First-principles data

crystal; symmetry; case; method; remark; result; lab value
tetragonal In₄AlP₄As; I4̄m2, tetragonal; -; GFN1-xTB (tight binding); without LO-TO splitting; highest optical phonon frequency at Γ 369 cm^-1; -
HgMg4S5; I-4m2; -; r²SCAN; -; conduction-band effective mass 0.32 mₑ; -
rhombohedral OsGaCl₆; R3̄m, rhombohedral; -; r²SCAN; not the ground state; E_f -0.82 eV/atom; -
monoclinic FeCo₃Pt₂; P2/m, monoclinic; -; r²SCAN; doubtful: the cells may differ in a second way, such as a distortion that only some of them made, so their differences needn't come from the stated change; "electronic DOS in a window of about ±0.2 eV centered on the Fermi energy 0.721 states/eV per atom; electron spin polarization in an energy window around E_F -65.16 %"; -
orthorhombic MgZn₃SSe₃; Pmm2, orthorhombic; -; LDA; -; computed lowest direct bandgap 1.454 eV; -
trigonal InGa₇Se₆S₂; P3m1, trigonal; [112̄0] axis strained uniaxially by -1%; HSE06+D3(BJ); -; average volume per atom 23.3 Å³/atom; -
Ca2MgCd3Sb4; Cm; -; LDA; -; average volume per atom 26.6 Å³/atom; -
rhombohedral PbGe₃; R3̄m, rhombohedral; same cell size and shape as SnGe₃; r²SCAN; -; frequency of the lowest Γ-point optical mode (negative values denote imaginary frequencies) 23.34 cm^-1; -
tetragonal AgAuIn₄; P4/mmm, tetragonal; -; PBEsol; -; "electronic DOS in a window of about ±0.4 eV centered on the Fermi energy 0.339 states/eV per atom; frequency of the highest optical mode at Γ in the computed cell 153.7 cm^-1; ΔE_mix vs. Fm3̄m AuIn₂ and Fm3̄m AgIn₂ 0.593 meV atom⁻¹"; -
cubic SrGeF₆; Fm3̄m, cubic; -; WC; -; conduction-band effective mass 0.66 mₑ; -
orthorhombic Fe₃CoB₂; Fmm2, orthorhombic; -; optB86b-vdW; -; magnetic moment 1.05 μB/atom; -
monoclinic Cd₃ZnSeTe₃; Cm, monoclinic; -; MACE-MPA-0 (machine-learned potential); -; "G_Hill 14.13 GPa; polycrystalline Young's modulus (Hill) 37.67 GPa; Poisson's ratio (Hill) 0.333; longitudinal wave velocity of the polycrystalline aggregate 3.233 km s⁻¹; aggregate shear-wave velocity V_S 1.617 km s⁻¹; θ_D^el 168.0 K"; -
tetragonal W₂Al; I4/mcm, tetragonal; -; LAK; -; electronic DOS in a window of about ±0.4 eV centered on the Fermi energy 0.524 states/eV per atom; -
cubic CaLuZn₄; F4̄3m, cubic; -; LDA; -; average volume per atom 17.2 Å³/atom; -
triclinic K₄PdP₂S₈; P1̄, triclinic; -; PBEsol; -; E_f -0.88 eV/atom; -
triclinic GaBrI₂; P1̄, triclinic; -; LDA; -; conduction-band effective mass 0.85 mₑ; -
hexagonal LaCd₃Al₂; P6/mmm, hexagonal; -; PBEsol; -; "electronic DOS in a window of about ±0.2 eV centered on the Fermi energy 0.549 states/eV per atom; G_Hill 32.86 GPa; polycrystalline Young's modulus (Hill) 84.63 GPa; elastic stiffness constant C11 105.8 GPa; elastic stiffness constant C12 45.39 GPa; elastic stiffness constant C13 43.10 GPa"; -
rhombohedral Ga₂O₃; R3m, rhombohedral; -; r²SCAN; -; average volume per atom 10.3 Å³/atom; Ga2O3 (C2/m): volume = 10.44 Å³/atom (273 K, diffraction)
tetragonal MgLaY; I4mm, tetragonal; +2.25% shear deformation between [110] and [001]; PET-MAD-S 1.6 (machine-learned potential); without LO-TO splitting; highest optical phonon frequency at Γ 215 cm^-1; -
Na3Sr3AsSb2; P-62m; at 1.5 GPa; PBEsol; -; frequency of the lowest Γ-point optical mode (negative values denote imaginary frequencies) 88.53 cm^-1; -
tetragonal BaCoCuP₂; I4̄m2, tetragonal; -; HSE06; -; average volume per atom 18.7 Å³/atom; -
trigonal Hf₂SnSe₆; P3̄m1, trigonal; biaxial ε_∥ = +0.5%, (0001) plane; PET-MAD-S 1.6+D3(BJ) (machine-learned potential); -; average volume per atom 25.8 Å³/atom; -
HfZrMoCo; P4mm; -; MACE-MPA-0 (machine-learned potential); -; frequency of the lowest Γ-point optical mode (negative values denote imaginary frequencies) 81.55 cm^-1; -
monoclinic Sr₂Ta₂O₇; C2/m, monoclinic; -; mTASK; -; directionally averaged hole effective mass (harmonic mean) 1.970 mₑ; -
Nb5W; Cmmm; -; PBEsol; without LO-TO splitting; highest optical phonon frequency at Γ 232 cm^-1; -
orthorhombic TiGeSi₂O₈; Immm, orthorhombic; biaxial ε_∥ = -1.6%, (001) plane; MVS; -; computed lowest direct bandgap 2.297 eV; -
tetragonal Zr₂Ag₃; I4/mmm, tetragonal; -; GAM; -; frequency of the lowest Γ-point optical mode (negative values denote imaginary frequencies) 97.51 cm^-1; -
monoclinic RbAlS₂; C2/c, monoclinic; -; r²SCAN; -; static dielectric constant ε_0 7.4; -
rhombohedral CsBrCl₂; R3̄m, rhombohedral; -; PBEsol; -; E_f -1.20 eV/atom; -
monoclinic Cu₄TaNb₃O₁₂; C2, monoclinic; -; PBEsol+U; doubtful: it includes the strain energy of another functional's geometry; ΔE_mix vs. C2/m CuNbO₃ and C2/m CuTaO₃ -1.567 meV atom⁻¹; -
tetragonal PbAl₂S₄; I422, tetragonal; -; evGW@r²SCAN; -; computed band gap E_g 3.25 eV; -
monoclinic Sr₂MgIn₃; Cm, monoclinic; -; BEEF-vdW; doubtful: it includes the strain energy of another functional's geometry; E_f -0.37 eV/atom; -